Task: estimate the PET-MAD-S 1.6+D3(BJ) (machine-learned potential) result for PbCd₅S₃Se₃ in Cm.
Answer: heat of formation -0.7 eV atom⁻¹

Q: What does PW91 give for Sn2Ge3SiN8 in Cm (+1.2% uniaxial strain along [001])?
A: The me* is 0.16 m₀.

Q: What does SevenNet-l3i5 (machine-learned potential) give for FeNi₂O₃ in P-3m1 (+1.6% biaxial strain in the (10-10) plane, other dimensions held) (remark: not the ground state)?
A: The total energy per atom referenced to zero strain is 6.931 meV/atom and the mean in-plane normal stress in the tension-positive convention is 7.002 GPa.

Q: What does PW91 give for Zr₂Ti₂Si₃Ge in Pm?
A: The DOS near EF (about ±0.2 eV) is 0.366 states/eV per atom.

Task: estimate the DFT-r2SCAN result for lanarkite-type Pb₂MoO₅ (-1% uniaxial strain along [010]).
Answer: lattice parameter a 14.30 Å, b-axis length 5.763 Å, length of lattice vector c 7.366 Å, ρ 7.038 g/cc, ⟨dNN⟩ 1.974 Å and shortest O nearest-neighbour distance 1.766 Å
When Pb2MoO5 (C2/m) is measured, a = 14.222, b = 5.785, c = 7.326 Å (single crystal, single-crystal X-ray diffraction, on the paper's own axes). When unstrained Pb2MoO5 (C2/m) is measured, the density is 7.1 g/cm³ (single crystal).

Task: estimate the DFT-r2SCAN result for orthorhombic perovskite LaScO₃ (+3% uniaxial strain along [100]).
Answer: cell volume per atom 13 Å^3/atom
In experiments on unstrained LaScO3 (Pnma), the volume is 13.31 Å³/atom (diffraction).

Q: What does DFT (LDA) give for AuI in P63mc?
A: The cell volume per atom is 32 Å^3/atom.
As measured, AuI (P42/ncm) has a volume of 32.48 Å³/atom (diffraction).

Q: What does PET-OMat-S (machine-learned potential) give for AlGaS₃ in R3c?
A: The elastic constant C44 is 27.95 GPa, the polycrystalline Poisson's ratio ν (Hill average) is 0.315, the speed of sound (longitudinal, polycrystalline) is 6.283 km s⁻¹, the transverse sound velocity vt of the polycrystalline aggregate is 3.267 km s⁻¹ and the Debye temperature ΘD from the average sound velocity is 414.4 K.

Task: estimate the DFT-PBEsol result for zinc-blende GeC in F-43m (-2% biaxial strain in the (001) plane).
Answer: calculated smallest direct gap 3.580 eV

Q: What does PET-OMAD-S (machine-learned potential) give for TaV₄Mo in F-43m?
A: The bulk modulus B is 194 GPa.

Q: What does PBE+U give for Ca3MnNb2O9 in P-3m1?
A: The net spin moment is 0.3 μB/atom.

Task: estimate the DFT-r2SCAN result for CdMnSeTe in Cm (remark: doubtful).
Answer: hole effective mass (harmonic mean over directions) 0.444 m₀

Task: estimate the DFT (LDA) result for MoNbSe₄ in P-6m2 (+1.6% biaxial strain in the (0001) plane).
Answer: DOS near EF (about ±0.2 eV) 0.484 states/eV per atom

Q: What does DFT-PBEsol give for LaAlO₃ in I4/mcm?
A: The me* is 0.54 m₀.

Task: estimate the DFT-PBE result for W₃MoGe₃Si₅ in Cm (+1.6% uniaxial strain along [001], other dimensions held).
Answer: DOS near EF (about ±0.4 eV) 0.185 states/eV per atom, total energy per atom referenced to zero strain 4.526 meV/atom and axial stress under uniaxial loading (tensile positive) 6.307 GPa

Q: What does DFT-PBE give for Cd₄S₃Se in R-3m (at 1.5 GPa) (remark: doubtful)?
A: The DOS near EF (about ±0.2 eV) is 0.073 states/eV per atom.